First-principles data

Ge5Si3 in P3m1, No. 156 was studied in Tersoff (force field), where its mean atomic volume equals 21.6 Å3/atom.

MoSTe in R3m was studied in optB88-vdW, where its mean atomic volume equals 22.0 Å3/atom.

Measurements on C (Fd-3m) find a volume of 5.67 Å³/atom (323 K, diffraction). Within DFT (PBE), carbon in Fd-3m, No. 227 is found to have a mean atomic volume of 5.7 Å3/atom.

Within PET-OMAD-S (machine-learned potential), O7ScSi2Y in C2, No. 5 (+0.5% (001) biaxial strain) is found to have a mean atomic volume of 12.2 Å3/atom.

When IrSn4 (I41/acd) is measured, the volume is 22.66 Å³/atom (diffraction). Within PET-MAD-S 1.6 (machine-learned potential), IrSn4 in Ccce, No. 68 is found to have a mean atomic volume of 23.2 Å3/atom.

Within PET-OMAD-S (machine-learned potential), FeSSe in Pmn21, No. 31 is found to have a mean atomic volume of 14.4 Å3/atom.

W4SSe7 in P3m1 (+3.6% uniaxial strain along [1-100]) was studied in GFN1-xTB (tight binding), where its mean atomic volume equals 19.1 Å3/atom.

In experiments on Ta (Im-3m) at ambient pressure, the volume is 18.06 Å³/atom (diffraction). Within DFT (PBE), tantalum in Im-3m, No. 229 (pressure: 20 GPa) is found to have a mean atomic volume of 16.7 Å3/atom.

BaO6PbTi2 in I4mm, No. 107 (+1.6% (001) biaxial strain) was studied in PET-OMat-S+D3(BJ) (machine-learned potential), where its mean atomic volume equals 13.0 Å3/atom.

Within vdW-DF-cx, CGe2Si3 in I-4m2, No. 119 is found to have a mean atomic volume of 17.5 Å3/atom.

When CdTe (F-43m) is measured, the volume is 34.01 Å³/atom (diffraction). wurtzite cadmium telluride in P63mc, No. 186 was studied in Stillinger-Weber (force field), where its mean atomic volume equals 34.0 Å3/atom.

TiFe6Si6 in Cmmm was studied in DFT (PBE) (remark: doubtful), where its mean atomic volume equals 12.2 Å3/atom.

AsCo3Mn3PSb in P-6, No. 174 was studied in DFT (PBE), where its mean atomic volume equals 13.2 Å3/atom.

Within DFT (PBEsol), ZrTiO4 in P21/m (remark: doubtful: the cell's symmetry or starting geometry may have kept it from a lower structure) is found to have a mean atomic volume of 11.4 Å3/atom.

As measured, HfPt (Pm-3m) has a volume of 16.85 Å³/atom (diffraction). B2 HfPt was studied in DFT (PBE), where its mean atomic volume equals 18.6 Å3/atom.

O8Si2TaY in I-4m2, No. 119 was studied in SevenNet-l3i5 (machine-learned potential), where its mean atomic volume equals 11.3 Å3/atom.